Calculated properties

Formula  Space group  System  Functional  Remark  Result  lab value
phenacite-type Ge3N4  -  Fe incorporated on the Ge sublattice (Fe_Ge), 1 in 18  MS0  -  net spin moment of the cell 2 μB; largest spin moment on one atom 1.478 μB  -
trigonal Bi2STeCl2  P3m1  O incorporated on the Cl sublattice (O_Cl) (site 1 of 2), 1 in 8  HSE06+D3(BJ)  doubtful: it includes the strain energy of another functional's geometry  substitution energy 1.39 eV  -
tetragonal Hf3Sb  I-4  (110) facet, 15.7 Å film  HSE06  -  work function 3.55 eV  -
monoclinic Pb4Ge2TeSe5  C2/m  -  PBEsol  -  density 7.748 g/cm³; mean distance to the nearest neighbour 2.903 Å; lattice constant a 7.300 Å; lattice constant b 12.77 Å; lattice constant c 7.306 Å; β of the conventional cell 109.6 °  -
tetragonal Hf2Ir  I4/mmm  -  PBEsol  -  elastic constant C13 150.2 GPa; elastic constant C33 207.2 GPa; elastic constant C44 102.0 GPa; Poisson's ratio (Hill average) 0.346; longitudinal speed of sound in a polycrystal 3.934 km/s; transverse speed of sound in a polycrystal 1.908 km/s  -
Sb2Se2Te  R3m  Fe substituting for Sb (next to 3 Se and 3 Te), 1 in 14  r2SCAN+rVV10  -  lattice constant a 4.097 Å; lattice constant c 29.66 Å; mean distance from the doped site to its 6 nearest neighbours 2.734 Å; change in volume per atom -1.197 %  -
TaCo2  Fd-3m  W substituting for Ta, 1 in 8  r2SCAN-L  doubtful  net spin moment of the cell 5.412 μB  -
monoclinic SrO2  C2/c  -  PBEsol  -  volume 14.7 Å³ per atom  SrO2 (I4/mmm): volume 13.76 Å³/atom (diffraction)
rhombohedral CsRb4I5  R-3m  -  PBEsol  -  hole mass (harmonic mean over directions) 1.089 m_e  -
tetragonal CdSnBi2  I-42d  (110) facet, 7.1 Å film  HSE06  -  electron affinity 4.28 eV  -
trigonal Mg2HgZn5S8  P3m1  -  PBEsol+D3  -  calculated widest gap near the Fermi level 1.145 eV; calculated gap between filled and empty levels 1.145 eV  -
monoclinic NiV2Se6  C2/m  Sn incorporated on the vanadium sublattice (Sn_V), 1 in 6  r2SCAN+D3(BJ)  -  density of states within about 0.4 eV of the Fermi level 0.383 states/eV per atom  -